Calculated properties

In the lab, unstrained SiC (3C, F-43m) shows a smallest direct gap of 5.8 eV (X5v-X1c critical point transition, assigned with band calculation, reflectivity). Calculations on 3C-SiC (F-43m) (-1.2% uniaxial strain along [001]) with GW (G0W0@LDA) yield a theoretical direct band gap of 5.724 eV.
When MgZnO2 (alloy, P63mc) is measured, the band gap is 4.5 eV (film). With PBEsol+D4, we obtain for MgZnO2 (P3m1) (at p = 10 GPa) a theoretical direct band gap of 1.806 eV.
In the lab, unstrained MgSnN2 (alloy, Fm-3m) shows a band gap of 2.3 eV. Calculations on MgSnN2 (P3m1) (on the lattice of MgGeN2) with GGA-PBE yield a theoretical direct band gap of 0.204 eV.
With GW (G0W0@PBE), we obtain for HfSSe (P3m1) a theoretical direct band gap of 2.388 eV.
With r²SCAN, we obtain for Ba2SnTiO6 (P4/mmm) a theoretical direct band gap of 2.430 eV.
With HSE06@PBE, we obtain for In2Ga2AlN5 (C2221) (uniaxial [010] strain of +1%, laterally clamped) a theoretical direct band gap of 1.578 eV.
Experiment gives Y2Cl3 (C2/m) an optical gap of 1.14 eV (at room temperature, from optical reflectance, on a pressed powder). Calculations on Y2Cl3 (C2/m) (+1.2% biaxial strain in the (001) plane) with AM05 yield a theoretical direct band gap of 0.792 eV.
Experimentally, WSe2 (P63/mmc) has a smallest direct gap of 1.69 eV (as the energy of the A exciton, extrapolated to 0 K, by reflectance contrast spectroscopy, on a flake 20 nm thick). With SCAN, we obtain for WSe2 (R3m) (in the WS2 lattice) a theoretical direct band gap of 1.713 eV.